{"formula": "ZrTa3Pt2Ge4 (zirconium tantalum platinum germanide)", "sg": "P-1, no. 2", "xc": "HSE06 hybrid DFT", "remark": "doubtful: it includes the strain energy of another functional's geometry", "energy relative to the ordered Cm structure [meV/atom]": -9.750}
{"formula": "Sc2InS (scandium indium sulfide)", "sg": "R-3m, no. 166", "case": "under uniaxial strain of +3% in the [1-100] direction, other dimensions fixed", "xc": "r2SCAN+D3(BJ)-ATM", "DOS near E_F (about ±0.2 eV) [states/eV per atom]": 0.488, "average v_F [10⁵ m/s]": 4.010, "energy difference ΔE with respect to the unstrained lattice [meV/atom]": 7.830, "applied uniaxial stress (σ > 0 for tension) [GPa]": 3.890}
{"formula": "Rh2CoBi", "sg": "I4/mmm", "xc": "SevenNet-l3i5 (machine-learned potential)", "G_Hill [GPa]": 43.05, "E_Hill [GPa]": 119.7, "C11 [GPa]": 232.0, "C12 [GPa]": 153.5, "C13 [GPa]": 158.6, "C33 [GPa]": 231.8}
{"formula": "Hg2 Mn2 Se1 Te3", "sg": "P3m1, no. 156", "xc": "r2SCAN meta-GGA", "magnetic moment per atom [Bohr magnetons per atom]": 1.25}
{"formula": "Au3AlSbP", "sg": "P21/m", "xc": "DFT (PBEsol)", "density [g/cm^3]": 11.34, "avg. NN distance r_NN [Å]": 2.582, "a-axis lattice constant [Å]": 7.843, "b lattice parameter [Å]": 3.699, "unit cell dimension c [Å]": 8.099, "conventional-cell β [degrees]": 106.2}
{"formula": "PdNi2InSb (palladium nickel indium antimonide)", "sg": "P3m1, no. 156", "case": "biaxially strained by +1% in the (0001) plane", "xc": "BEEF-vdW", "calculated E_g [eV]": 0.00}
{"formula": "C6HI2N3O6", "sg": "C2, no. 5", "xc": "SevenNet-0+D3(BJ) (machine-learned potential)", "volume [Å^3/atom]": 15.3}
{"formula": "BaCaY2O8 (barium calcium yttrium oxide)", "sg": "Cm, no. 8", "xc": "r2SCAN meta-GGA", "formation enthalpy [eV/atom]": -2.53}
{"formula": "intermetallic Ti2MoRh", "sg": "Pm-3m, no. 221", "xc": "r2SCAN meta-GGA", "density [g/cm^3]": 8.073, "avg. NN distance r_NN [Å]": 2.698, "a-axis lattice constant [Å]": 6.235}
{"formula": "B2 ScCu", "sg": "Pm-3m", "xc": "DFT (PBEsol)", "C44 [GPa]": 53.00, "Poisson's ratio (Voigt–Reuss–Hill average)": 0.307, "longitudinal wave velocity of the polycrystalline aggregate [km/s]": 5.348, "transverse sound velocity v_t of the polycrystalline aggregate [km/s]": 2.822, "θ_D from the mean sound velocity [K]": 368.4}
{"formula": "C", "sg": "R-3m, no. 166", "case": "uniaxially strained by -0.5% along [0001]", "xc": "rVV10", "volume [Å^3/atom]": 9.0, "measured": "unstrained C (Fd-3m): volume = 5.67 Å³/atom (313 K, diffraction)"}
{"formula": "Cd4 Cs2 K1 P4 Rb1", "sg": "C2/m, no. 12", "case": "biaxially strained by -1% in the (010) plane", "xc": "HSE06 hybrid DFT", "calculated minimum direct band gap [eV]": 1.013}
{"formula": "C16H15", "sg": "P-1", "case": "at 1.5 GPa", "xc": "r2SCAN+D3(BJ)", "volume [Å^3/atom]": 7.8}
{"formula": "SrFe2Se4", "sg": "I4/m", "case": "+2.4% biaxial strain in the (001) plane", "xc": "DFT (PBEsol)", "magnetic moment per atom [Bohr magnetons per atom]": 0.19}
{"formula": "Ga2 Ir2 Ni1 Si1 Ti3", "sg": "Amm2, no. 38", "xc": "OFR2", "remark": "doubtful: it includes the strain energy of another functional's geometry", "formation enthalpy [eV/atom]": -0.80}
{"formula": "Hf1 S1 Se2 Te1 Zr1", "sg": "Pm, no. 6", "xc": "HSE06+D3(BJ)", "remark": "doubtful: it includes the strain energy of another functional's geometry", "formation enthalpy [eV/atom]": -1.46}